Computed values

Calculations on NiPd3Te4Se4 (P3m1) with r²SCAN+rVV10 yield an atomic volume of 21.5 Å³/atom.
With r²SCAN+rVV10, we obtain for Ca6Bi2S9 (C2/c) (NM calculation) an atomic volume of 24.4 Å³/atom.
Calculations on RbSbTe2 (I-4m2) with r²SCAN+rVV10 yield an atomic volume of 37.9 Å³/atom.
Calculations on Al2Si2O7 (P2_1/c) with r²SCAN yield an atomic volume of 10.4 Å³/atom.
Experiment gives As2O3 (P21/c) a volume of 16.25 Å³/atom (100 K, diffraction). With r²SCAN, we obtain for As2O3 (Pnn2) an atomic volume of 16.8 Å³/atom.
With r²SCAN, we obtain for CsLiPt8Cd2In13 (P4/nmm) an atomic volume of 22.2 Å³/atom.
Calculations on Ti4Ge3Si (P2_1/m) with r²SCAN yield an atomic volume of 15.6 Å³/atom.
With r²SCAN, we obtain for Nb3P2N2 (P-6m2) an atomic volume of 13.1 Å³/atom.
With r²SCAN, we obtain for RaHfN2 (Pbca) an atomic volume of 20.0 Å³/atom.
With r²SCAN, we obtain for ZrNb2C2 (R-3m) an atomic volume of 13.7 Å³/atom.
In experiments on Na3AlTe3 (P21/c), the volume is 31.50 Å³/atom (diffraction). With r²SCAN+rVV10, we obtain for Na3AlTe3 (Pnma) an atomic volume of 29.2 Å³/atom.
Calculations on NbSbO5 (Cc) with r²SCAN yield an atomic volume of 11.8 Å³/atom.
Calculations on Cu4Be (P2_1/m) (NM calculation) with r²SCAN yield an atomic volume of 10.8 Å³/atom.
Calculations on Nb6AlBi (I4/mmm) with r²SCAN yield an atomic volume of 19.9 Å³/atom.
As measured, FeAs (Pnma) has a volume of 13.81 Å³/atom (diffraction). With r²SCAN, we obtain for MnP-type FeAs an atomic volume of 14.0 Å³/atom.
With r²SCAN, we obtain for V5Cu4 (Fmmm) an atomic volume of 12.5 Å³/atom.